DFT results

We ran r2SCAN on As2 Ba1 Cu4 in Cmmm ((100) in-plane biaxial strain of -1.2%) and found that its atomic volume is 18.1 A^3/atom. In the lab, unstrained As2 Ba1 Cu4 (R-3m) shows a volume of 18.09 Å³/atom (diffraction).
We ran r2SCAN on Ba2 H2 Se1 in I4/mmm and found that its atomic volume is 24.3 A^3/atom.
We ran PBEsol on As2 Be1 K4 in R-3m (remark: doubtful) and found that its low-frequency dielectric constant is 8.6.
We ran r2SCAN on Ag1 Ba2 O4 in I4/mmm and found that its calculated E_gap is 0.00 eV.